r2SCAN+rVV10 run on B2 AlRu(110) finished: specific surface energy = 2.7 J/m2
band alignment in G0W0 (on r2SCAN's bands) run on AlLi4CsAs2S(010) (Ibam) finished: IP (G0W0) = 2.02 eV, EA (G0W0, most stable surface) = -0.80 eV
r²SCAN run on LiZn2VMoO8 (R3) finished: magnetization M = 0.0 μ_B/atom
r2SCAN+rVV10 run on SnInCuSe4 (I-4) finished: atomic volume = 26 Å³/atom
r²SCAN run on β-MoB (Cmcm), (130) surface finished: specific surface energy = 2.8 J/m2
a hybrid's calculation of manganese's light (HSE06 ΔSCF on r2SCAN+U's structure, scaled to measurement) run on BeMgF4 (I41/amd) finished: emission energy E_em of Mn²⁺ = 2.42 eV
r2SCAN+rVV10 run on SbO5SF(103) (P21/c) finished: E_vac − E_CBM (semilocal DFT) = 5.92 eV, IE (semilocal DFT) = 9.25 eV
r²SCAN run on AlF3 (R-3) finished: calculated density = 3.03 g cm⁻³, signed distance to the hull of all other phases (positive above) = 142 meV per atom, cohesion energy = 5.28 eV per atom; vs experiment: AlF3 (R-3c): cohesive energy 5.53 eV per atom (298 K); AlF3 (trigonal, R-3c): density 3.1 g/cm³
r2SCAN+rVV10 run on BaCaTe2 (P63/mmc) finished: shear modulus μ = 21 GPa, E-modulus = 52 GPa
r²SCAN run on YAsO (P4/nmm) finished: magnetization M = 0.0 μ_B/atom
r²SCAN run on TaTi3C3Sb2 (P21/m) finished: magnetization M = 0.0 μ_B/atom
r²SCAN run on TlZnB5O10 (Ibam) finished: formation energy from the elements = -2.2 eV per atom